Simulation summary

- Mn<sub>2</sub>PdNi<sub>3</sub> (P2/m): DFT-r2SCAN net spin moment 1.66 Bohr magnetons per atom
- SrCaNI (P-3m1): PET-OMat-S (machine-learned potential) formation enthalpy -1.20 eV/atom
- NbMo<sub>2</sub>SiC<sub>4</sub> (P3m1), P3m1 chemical order, 30% hetero-pairs: mBEEF (remark: doubtful: it includes the strain energy of another functional's geometry) relative energy vs. the P3m1 ordering with 20% heteroatomic pairs 13.20 meV atom⁻¹
- In2AlPAs2 (P3m1): DFT-HSE06 calculated band-gap energy 1.20 eV
- C<sub>6</sub>H<sub>6</sub>O<sub>4</sub> (P2<sub>1</sub>): optB88-vdW calculated band-gap energy 3.43 eV
- GeS2 (P3121): DFT (LDA) atomic volume 21.7 Å³/atom; vs measured: GeS2 (I-42d): volume 22.88 Å³/atom (diffraction)
- stibivanite (Sb2VO5) (C2/c), spins ferromagnetic: vdW-DF atomic volume 16.6 Å³/atom; vs measured: Sb2VO5 (C2/c): volume 14.76 Å³/atom (diffraction)
- Ba<sub>2</sub>OTe (P4/nmm), -3% equibiaxial strain in (001): DFT-PBEsol photon energy at which the absorption coefficient reaches 10 μm⁻¹ 2.770 eV, reflectance at 589 nm 22.20 %, refractive index at 589 nm 2.764, optical extinction coefficient at a wavelength of 589 nm 0.205, refractive index at 193 nm 1.913, optical extinction coefficient at a wavelength of 193 nm 1.884
- TaAu3Ni (C2/c): DFT-r2SCAN atomic volume 16.1 Å³/atom
- In<sub>2</sub>ZnSiO<sub>4</sub> (C2/m): DFT-r2SCAN In-site bond length averaged over the 2 nearest neighbours 2.266 angstrom
- ordered BeSn<sub>0.5</sub>Ge<sub>0.5</sub>Sb<sub>2</sub> (I-4): DFT-r2SCAN (remark: doubtful: the gap is so narrow that the bands may be inverted) effective mass of electrons 0.26 m₀
- Al<sub>2</sub>NP (Pmn2<sub>1</sub>): PET-OMAD-S (machine-learned potential) lowest zone-centre optic mode frequency (negative when imaginary) 112.7 cm^-1
- ScAuPd<sub>4</sub> (F-43m): MS0 calculated band-gap energy 0.00 eV
- CaCu<sub>4</sub>In (F-43m): OFR2 DOS within ~0.2 eV of E<sub>F</sub> 0.466 states/eV per atom
- W<sub>2</sub>Ru<sub>7</sub>Co (P3m1): DFT-r2SCAN atomic volume 13.8 Å³/atom
- CdSbO<sub>2</sub>F (P2<sub>1</sub>/m): DD-r²SCANH calculated band-gap energy 3.81 eV